First-principles data

Calculations on HfVO4 [P4/nmm] with SevenNet-0 (machine-learned potential) yield a volume of 10 Å³/atom. Calculations on CoMoNi$_{2}$Si$_{4}$W [C2, #5] (at 4 gigapascals) with BEEF-vdW yield a volume of 14 Å³/atom. With SG4, we obtain for Nb3Au4 [I4/mmm] a volume of 17 Å³/atom. Calculations on BeCu$_{2}$GeS$_{4}$ [C2, #5] with DFT-LDA yield a volume of 16 Å³/atom. Calculations on RbCaSbBr6 [P312] with HSE06 hybrid DFT yield a volume of 40 Å³/atom. Calculations on Pd$_{3}$Pt$_{5}$ [R-3m, #166] with SevenNet-0 (machine-learned potential) yield a volume of 16 Å³/atom. Calculations on AuFePd$_{2}$ [P4/mmm, #123] (moments aligned in the same direction) with DFT-LDA yield a volume of 14 Å³/atom. With PET-OMat-S (machine-learned potential), we obtain for Al$_{3}$MoRh$_{2}$ [P4/mmm, #123] a volume of 14 Å³/atom. Calculations on Li$_{3}$Mg [Pm-3m, #221] with r2SCAN meta-GGA yield a volume of 20 Å³/atom. With r²SCAN+rVV10, we obtain for Cu$_{3}$Ni$_{5}$ [Cmmm, #65] a volume of 11 Å³/atom. With EAM (force field), we obtain for Pd8Ni3Pt [P1] (-0.8% uniaxial strain along [100]) a volume of 14 Å³/atom. With HSE06 hybrid DFT, we obtain for ordered AlP$_{0.5}$As$_{0.5}$ [R3m, #160] a volume of 22 Å³/atom. Calculations on MoTaW$_{2}$ [Fm-3m, #225] with r2SCAN meta-GGA yield a volume of 16 Å³/atom. With DFT (PBEsol), we obtain for BIr$_{3}$Sm [Pm-3m, #221] (+1.5% equibiaxial strain in (001)) a volume of 15 Å³/atom. Calculations on WPd7 [I4/mmm] (at 3 GPa) with PET-MAD-S 1.6 (machine-learned potential) yield a volume of 15 Å³/atom. Calculations on F$_{6}$K$_{2}$LaNa [P4/mbm, #127] with PET-MAD-S 1.6 (machine-learned potential) yield a volume of 18 Å³/atom. With DFT (PBEsol), we obtain for AlPt$_{8}$ [I4/mmm, #139] (-2% uniaxial deformation along [001]) a volume of 15 Å³/atom. With PET-MAD-S 1.6 (machine-learned potential), we obtain for zinc sulphide [P6$_{3}$mc, #186] a volume of 20 Å³/atom. As measured, it has a volume of 19.78 Å³/atom (16-layer polytype, diffraction). With r2SCAN meta-GGA, we obtain for CrMg$_{2}$N$_{4}$Ta [P2/m, #10] (+0.75% uniaxial deformation along [100]) a volume of 10 Å³/atom. With DFT (PBEsol), we obtain for NbO$_{6}$Pb$_{2}$Y [C2/m, #12] (+1.6% equibiaxial strain in (001)) a volume of 14 Å³/atom. Calculations on O$_{6}$Ru$_{2}$Sr [P-31m, #162] with SOGGA11 yield a volume of 15 Å³/atom. With MACE-MPA-0 (machine-learned potential), we obtain for GaN$_{2}$Ti$_{3}$ [P6$_{3}$/mmc, #194] (at 7.5 gigapascals) a volume of 11 Å³/atom. Calculations on CoNi$_{4}$Si$_{3}$Y$_{2}$ [P-4m2, #115] (at 4 gigapascals) with r2SCAN meta-GGA yield a volume of 14 Å³/atom. Calculations on cubic perovskite KTO with DFT-LDA yield a volume of 12 Å³/atom. Measurements on it find a volume of 12.69 Å³/atom (298 K, diffraction).